cattierite (cobalt disulfide), neutral Co<sub>S</sub>, cell size N<sub>atoms</sub> = 24; r2SCAN meta-GGA; density of states within about 0.4 eV of the Fermi energy: 0.332 states/eV per atom; cell spin magnetic moment: 11 Bohr magnetons; max. atomic spin moment m<sub>s</sub>: 2.335 Bohr magnetons
Sr<sub>3</sub>CaFe<sub>4</sub>O<sub>12</sub> (space group Amm2, no. 38), neutral V<sub>O</sub> (site 5 of 5), cell size N<sub>atoms</sub> = 40; HSE06 hybrid DFT; density of states within about 0.4 eV of the Fermi energy: 0.059 states/eV per atom; spin polarisation near the Fermi level: 99.87 %; cell spin magnetic moment: 34 Bohr magnetons; max. atomic spin moment m<sub>s</sub>: 3.756 Bohr magnetons
PtCu<sub>2</sub> (space group I4<sub>1</sub>/amd, no. 141); r2SCAN meta-GGA; density of states within about 0.4 eV of the Fermi energy: 0.492 states/eV per atom
Ag<sub>3</sub>CuIn<sub>8</sub> (space group P422, no. 89), neutral Cu<sub>Ag</sub> (site 1 of 3), cell size N<sub>atoms</sub> = 24; BEEF-vdW; density of states within about 0.4 eV of the Fermi energy: 0.389 states/eV per atom
TiW<sub>2</sub>Re<sub>4</sub> (space group I4mm, no. 107); DFT (PBEsol); density of states within about 0.4 eV of the Fermi energy: 0.760 states/eV per atom
Mg<sub>14</sub>ZnGa (space group P-6m2, no. 187), neutral V<sub>Mg</sub> (next to 10 Mg and 2 Zn), cell size N<sub>atoms</sub> = 48; HISS (remark: doubtful); density of states within about 0.4 eV of the Fermi energy: 0.296 states/eV per atom
ordered PtS<sub>0.75</sub>Te<sub>1.25</sub> (space group P3m1, no. 156); HSE06+D3(BJ); density of states within about 0.4 eV of the Fermi energy: 0.258 states/eV per atom
TiV<sub>3</sub>C<sub>2</sub>P<sub>2</sub> (space group P3m1, no. 156); TM; density of states within about 0.4 eV of the Fermi energy: 0.388 states/eV per atom
Ba<sub>5</sub>Au<sub>2</sub>Ga (space group Fmmm, no. 69), Cu<sub>Au</sub>, substitution level 1/8; HSE06 hybrid DFT; density of states within about 0.4 eV of the Fermi energy: 0.827 states/eV per atom
La2Au (space group Pnma); SOGGA11; density of states within about 0.4 eV of the Fermi energy: 0.985 states/eV per atom
Pd<sub>3</sub>Pt<sub>2</sub>NiGe<sub>3</sub> (space group Pm, no. 6), Si<sub>Pt</sub> (4-fold site), substitution level 1/8; optB88-vdW; density of states within about 0.4 eV of the Fermi energy: 0.287 states/eV per atom
cubic Laves phase NbCo<sub>2</sub>, Zr<sub>Co</sub>, Zr doping level: 25%; r2SCAN+SOC; density of states within about 0.4 eV of the Fermi energy: 1.161 states/eV per atom
Ag<sub>8</sub>Ga (space group I4/mmm, no. 139), neutral Ga<sub>Ag</sub> (next to 10 Ag and 2 Ga), cell size N<sub>atoms</sub> = 27; r2SCAN meta-GGA; density of states within about 0.4 eV of the Fermi energy: 0.267 states/eV per atom
TaPd (space group P4/nmm, no. 129), Y<sub>Pd</sub>, substitution level 1/16; r2SCAN+SOC; density of states within about 0.4 eV of the Fermi energy: 0.659 states/eV per atom
Ti<sub>2</sub>V<sub>2</sub>GeSi (space group P4mm, no. 99), neutral Ge<sub>Ti</sub> (next to 4 Ge and 1 Si), cell size N<sub>atoms</sub> = 24; r2SCAN meta-GGA; density of states within about 0.4 eV of the Fermi energy: 0.608 states/eV per atom
Y<sub>3</sub>Cu<sub>3</sub>AlIn<sub>2</sub> (space group Amm2, no. 38); AM05; density of states within about 0.4 eV of the Fermi energy: 0.536 states/eV per atom
BaAuIn<sub>2</sub>Ge (space group Fmm2, no. 42); WC; density of states within about 0.4 eV of the Fermi energy: 0.352 states/eV per atom
PtPdAuBi (space group F-43m), Pb substituting for Bi, 1 in 8; DFT-LDA (remark: doubtful); density of states within about 0.4 eV of the Fermi energy: 0.430 states/eV per atom
TiIrPdCu (space group F-43m, no. 216), Ru<sub>Ir</sub>, substitution level 1/8; HSE06 hybrid DFT; density of states within about 0.4 eV of the Fermi energy: 0.198 states/eV per atom
hexagonal iron germanide; HISS; density of states within about 0.4 eV of the Fermi energy: 0.267 states/eV per atom; spin polarisation near the Fermi level: 10.61 %; max. atomic spin moment m<sub>s</sub>: 2.733 Bohr magnetons [measured: ordered moment = 1.5 μB (B35-type hexagonal kagome (CoSn type), single crystal, for Fe, neutron scattering)]
Ba<sub>2</sub>Pt<sub>8</sub>As (space group Cm, no. 8); rev-vdW-DF2; density of states within about 0.4 eV of the Fermi energy: 0.531 states/eV per atom
L12 VPt<sub>3</sub>, Al<sub>Pt</sub>, substitution level 1/24; DFT (PBEsol); density of states within about 0.4 eV of the Fermi energy: 0.966 states/eV per atom; spin polarisation near the Fermi level: 71.40 %; cell spin magnetic moment: 11.99 Bohr magnetons; max. atomic spin moment m<sub>s</sub>: 1.577 Bohr magnetons
RbCo<sub>2</sub>Se<sub>2</sub> (space group I4/mmm, no. 139); r2SCAN meta-GGA (remark: doubtful: it relaxed to a cell whose proportions differ from the given one's by over 8%); density of states within about 0.4 eV of the Fermi energy: 0.481 states/eV per atom; spin polarisation near the Fermi level: -59.71 %; max. atomic spin moment m<sub>s</sub>: 2.235 Bohr magnetons [measured: ordered moment = 0.59 μB (single crystal, for Co, SQUID-VSM magnetisation)]
Nb<sub>11</sub>W<sub>5</sub> (space group Pm-3m, no. 221), neutral V<sub>Nb</sub> (next to 3 Nb and 5 W), cell size N<sub>atoms</sub> = 32; r2SCAN meta-GGA; density of states within about 0.4 eV of the Fermi energy: 0.926 states/eV per atom